Computed values

PBE+D3(BJ) gives AlCl3 (No. 12) a volume per atom of 22.5 Å^3/atom. When it is measured, the volume is 22.09 Å³/atom (diffraction).

PBE predicts that Na3Ta2NbO9 (No. 164) has a volume per atom of 12.6 Å^3/atom.